First-principles data

formula, space group, system, functional, remark, high-frequency dielectric constant, lab value
chalcopyrite CdGeP2, -, -, r2SCANh, -, 9.96, electronic permittivity 9.85 (chalcopyrite)
Bi2O2Se, No. 139, using the r²SCAN-relaxed structure, HSE06, on the structure from r²SCAN, 10.4, "electronic permittivity 13.3 (single crystal, in the basal plane, infrared reflectivity fit)"
zincochromite (ZnCr2O4), -, r2SCAN+rVV10 optimized structure, HSE06, on the structure from r²SCAN+rVV10, 4.36, -
PbCuAsS3, No. 31, -, r2SCAN+D3, -, 8.78, -
zincblende ZnTe, -, -, PBE0, -, 7.27, electronic permittivity 7.28 (300 K)
alpha-KNO3, Pnma, -, PBEsol, -, 2.13, -
NdAlO3 (neodymium aluminum oxide), No. 167, -, r²SCAN, -, 4.23, -
cubic SrTiO3, No. 221, -, HSE06+D3, -, 5.05, "electronic permittivity 5.1 (cubic perovskite, single crystal, ellipsometry)"
cubic CoO, No. 225, -, HSE06, -, 4.92, "electronic permittivity 5 (rocksalt, paramagnetic, single crystal, 300 K, infrared reflectivity fit up to 2000 cm-1)"
calcite-type FeCO3, -, at the r2SCAN+U geometry, HSE06, on the structure from r²SCAN+U, 3.19, -
orthorhombic CaTa2O6, -, -, HSE06, -, 4.24, -
monoclinic double perovskite Sr2YNbO6, -, -, revPBE, -, 4.55, -
tetragonal AgGaS2, -, -, BLYP, -, 7.45, electronic permittivity 5.7 (chalcopyrite)
rhombohedral KIO3, -, -, HSEsol, -, 3.32, -
Al2Mo3O12 (aluminum molybdenum oxide), No. 14, -, RPBE, -, 3.07, -
Bi3FeMo2O12, C2/c, on the HSE06+D3 structure, HSE06, -, 5.13, -